First-principles data

Within rev-vdW-DF2, a neutral carbon vacancy in ScNbC2 in R-3m (-0.5% biaxial strain in the (0001) plane (cubic {111}), 28-atom supercell, referenced to the pure elements) (remark: doubtful: it includes the strain energy of another functional's geometry) is found to have a ΔE_f of 0.7 eV.

Hafnium at the yttrium position in YNi5 in P6/mmm (substitution level 1/6) was studied in PET-OMat-S (machine-learned potential), where its substitutional energy equals 0.2 eV.

4H-SnS2 was studied in DFT (LDA), where its computed direct band gap equals 1.235 eV. Experimentally, SnS2 (CdI2 type (C6), P-3m1) has a smallest direct gap of 2.88 eV (direct transition, optical absorption).

Neutral antisite chromium on the zirconium sublattice in HfZrCrN3 in P3m1 (24-atom cell, chemical potentials of the pure elements) was studied in DFT (LDA) (remark: doubtful: it includes the strain energy of another functional's geometry), where its ΔE_f equals 3.7 eV.

PdTa2S4Se2 in Cm was studied in PBE+D3(BJ), where its volume per atom equals 20 Å³ per atom.

The (11-20) surface of 2H-CuGaO2 in P63/mmc (4.5 Å film) was studied in DFT-PBE, where its CBM depth below vacuum equals 4.2 eV.

NaCl-type SnSe(001) surface (14.9 Å thick layer) was studied in DFT-HSE06, where its ionisation energy equals 4.1 eV. When SnSe (orthorhombic (GeS-type, Pnma)) is measured, the ionisation energy is 4.92 eV ((100) face, XPS secondary cut-off).

Within WC, the (010) surface of HfZr2CN2 in Immm (4.6 Å film) (remark: doubtful: it includes the strain energy of another functional's geometry) is found to have a specific surface energy of 1.9 J m⁻².

Within PET-OMat-S (machine-learned potential), Ga2PAs in C2/m is found to have a volume per atom of 23 Å³ per atom.

Within DFT-PBEsol, the (001) surface of Co3Ni2 in C2/m (7.7 Å film) is found to have a computed bandgap energy of 0.0 eV.

Within HSE06@PBE, wurtzite AlP(10-10) surface (6.7 Å thick layer) is found to have a computed bandgap energy of 2.5 eV. In the lab, bulk AlP (F-43m) shows a band gap of 2.4 eV (300 K).

The (001) face of low cristobalite (SiO2) (8.6 Å thick layer) was studied in HSE06@PBE, where its CBM depth below vacuum equals 3.6 eV. When SiO2 (phase not stated) is measured, the electron affinity is 0.9 eV.

Within r2SCAN+D4, the (110) surface of ZnCdO2 in P4/mmm (6.8 Å film) is found to have a computed direct band gap of 1.985 eV.

A (110) film of AlRu (about 8 Å thick) was studied in PW91, where its vacuum work function equals 4.7 eV.

Within MACE-MPA-0 (machine-learned potential), a neutral oxygen vacancy in TiO2 in Fd-3m (24-atom supercell, O-rich conditions) is found to have a ΔE_f of 5.8 eV.

A neutral indium vacancy in InGaS3 in R3c (30-atom cell, chemical potentials of the pure elements) was studied in DFT-PBE, where its ΔE_f equals 4.8 eV.

Within DFT-PBEsol, Li5In4(0001) surface in P-3m1 (8.8 Å thick layer) is found to have a specific surface energy of 0.7 J m⁻².

Pb4SnSe4Te(11-20) surface in R3m (4.3 Å thick layer) was studied in PW91 (remark: doubtful: it includes the strain energy of another functional's geometry), where its specific surface energy equals 0.2 J m⁻².

A neutral Ga vacancy (site 1 of 3) in In5Ga3Se5S3 in P1 (32-atom cell) was studied in PBE+D4 (remark: doubtful), where its M_tot per cell equals 0.431 Bohr magnetons and its largest atomic spin magnetic moment equals 0.050 Bohr magnetons.

Within WC, the (100) surface of CaBe2Ge2 in P4/nmm (5.9 Å film) is found to have a vacuum work function of 4.1 eV.

Copper at the palladium position in K2PdBr4 in P4/mmm (Cu doping level: 25%) was studied in DFT-PBE, where its M_tot per cell equals 1 Bohr magnetons and its largest atomic spin magnetic moment equals 0.448 Bohr magnetons.

Within DFT-PBEsol, bismuth at the silicon position (next to 5 Ge and 5 W) in WGeSi in Cm (substitution level 1/12) is found to have an electronic density of states near the Fermi level (within about 0.4 eV) of 0.224 states/eV per atom.

Within DFT-PBEsol, SiWO4(100) surface in Cmmm (6.4 Å thick layer) is found to have an avg. NN distance r_NN of 1.826 Å, a height difference between the highest and lowest nuclei in the film of 5.993 Å and a separation of the closest pair of atoms of 1.656 Å.

An ultrathin sheet of rhombohedral Bi2Se3 (number of layers: 2) was studied in PBE+D3, where its computed bandgap energy equals 0.5 eV. Measurements on Bi2Se3 (tetradymite-type, 2 quintuple layers, R-3m) find an optical gap of 0.8 eV (few layers, film, 2 layers, optical absorption).